formula, symmetry, system, method, remark, volume [Å³/atom], measured
Sn4S2SeTe, "Pmmm, No. 47", -, SevenNet-0 (machine-learned potential), -, 27.7, -
matlockite-type BaFBr, -, +1.2% uniaxial strain along [110], PBE, -, 26.2, unstrained BaFBr (P4/nmm): volume = 25.20 Å³/atom (diffraction)
ZrHf4N5, "I4/mmm, No. 139", -, LDA, -, 11.2, -
NiSe, "P42/mmc, No. 131", +1.5% uniaxial strain along [001], r²SCAN, -, 18.5, unstrained NiSe (P63/mmc): volume = 15.55 Å³/atom (diffraction)
SnSi4, "Cm, No. 8", +2.4% biaxial strain in the (001) plane, MACE-MPA-0 (machine-learned potential), -, 24.0, -
Sc2YN3, P-3m1, -, PET-MAD-S 1.6 (machine-learned potential), -, 12.4, -
AlB3As4, Imm2, -, PBE+D4, doubtful: it relaxed to a cell whose proportions differ from the given one's by over 8%, 19.3, -
In2AsP, "P-4m2, No. 115", -1% uniaxial strain along [001], PBE, -, 27.9, -
MoReS4, "P-6m2, No. 187", at 1.5 GPa, PBE+D3(BJ), -, 16.5, -
WAu, "Pm-3m, No. 221", -, PBE, -, 16.9, -
stage-2 LiC12, -, -, PBE+D3(BJ), -, 8.6, -
HfZrV2O8, "C222, No. 21", -, PBE, -, 12.7, -
Ba2FeAs2O8, "C2/m, No. 12", -, PBE+U, -, 18.2, -
Cs2Pb2Cl3Br3, "P-4m2, No. 115", -, PBEsol, -, 38.1, -
In4BP3As2, "R3m, No. 160", -, PET-OMat-S (machine-learned potential), -, 24.7, -
Sr2ZrTiO6, "P4/mmm, No. 123", -, r²SCAN, -, 13.1, -
CuO, F-43m, -, SevenNet-l3i5 (machine-learned potential), -, 11.7, CuO (C2/c): volume = 10.13 Å³/atom (diffraction)
ZrTi2N3, "I4/mmm, No. 139", -, optB86b-vdW, -, 10.5, -
Ti4CdSnC2, "P-6m2, No. 187", +1.2% biaxial strain in the (0001) plane, PET-OMAD-S (machine-learned potential), -, 14.8, -
Sn3GeSi2, "P3m1, No. 156", +1% biaxial strain in the (10-10) plane, PBEsol, -, 27.8, -
PbSnHfTiO6, F-43m, at 6 GPa, PBEsol, -, 12.5, -
HfGe3O8, "P-42m, No. 111", -, PBEsol, -, 9.9, -
HfSi3C3Sn, "R3m, No. 160", -, rev-vdW-DF2, -, 13.8, -
LiCaCu4, Cmmm, +1.5% biaxial strain in the (100) plane, PBE, -, 16.5, -
InGaAl2O6, "Pm, No. 6", -, SevenNet-0 (machine-learned potential), -, 11.1, -
YRh3C, "Pm-3m, No. 221", -1.5% uniaxial strain along [111], PBEsol, -, 13.9, -
FeCoPtNi, "Pmmm, No. 47", -, PBEsol, -, 11.9, -
Zr4Al3C6, "P63/mmc, No. 194", +3% uniaxial strain along [0001], MACE-MPA-0 (machine-learned potential), -, 12.7, -
Au4InSn, "C2, No. 5", -, PBE, doubtful: this method may have relaxed the cell to another structure than the given one, 21.7, -
RuNiGeSi, Pmn21, -, PBEsol, -, 13.3, -
Cs2AgInCl6 double perovskite, Fm-3m, -, PBEsol, -, 28.0, "volume = 28.68 Å³/atom (213 K, diffraction)"
CsI, Fm-3m, +3% biaxial strain in the (001) plane, PET-MAD-S 1.6 (machine-learned potential), -, 62.1, unstrained CsI (Pm-3m): volume = 47.62 Å³/atom (diffraction)